Simulation summary

Q: What does SevenNet-0 (machine-learned potential) give for tetragonal YInV2O8 in I-4 (remark: without LO-TO splitting)?
A: The highest phonon wavenumber at q = 0 (without LO–TO splitting) is 774 1/cm.

Q: What does DFT (r2SCAN) give for Pb4CdSe2Te3 in R3m?
A: The ΔH_f is -0.6 eV/atom.

Measurements on unstrained ZnAs (Pbca) find a band gap of 0.9 eV (diffuse reflectance).
Q: What does DFT (PBEsol) give for orthorhombic ZnAs (zinc monoarsenide) in Pbca (-2.4% [010] uniaxial strain)?
A: The computed band gap is 0.2 eV.

Q: What does hybrid DFT (HSE06) give for monoclinic Ag2Ga2Se3Te in C2?
A: The ΔH_f is -0.5 eV/atom.

When Si0.5Ge0.5 (diamond-type random alloy, Fd-3m) is measured, the highest zone-centre phonon is 490 cm⁻¹ (film, 300 K, Raman scattering).
Q: What does PET-OMat-S (machine-learned potential) give for SiGe in R-3m (+2% biaxial strain in the (11-20) plane) (remark: without LO-TO splitting)?
A: The highest phonon wavenumber at q = 0 (without LO–TO splitting) is 465 1/cm.

Q: What does LMBJ give for RbNa2H3 in Immm?
A: The CBM effective mass is 0.82 m_0.

Q: What does rMS-RPBEl give for cubic IrGe in P2_13?
A: The DOS near E_F (about ±0.2 eV) is 0.168 states/eV per atom.

Q: What does GW (G0W0 from HSE06) give for rhombohedral ordered In0.4Al0.6N in R3m?
A: The computed E_g (direct) is 2.491 eV.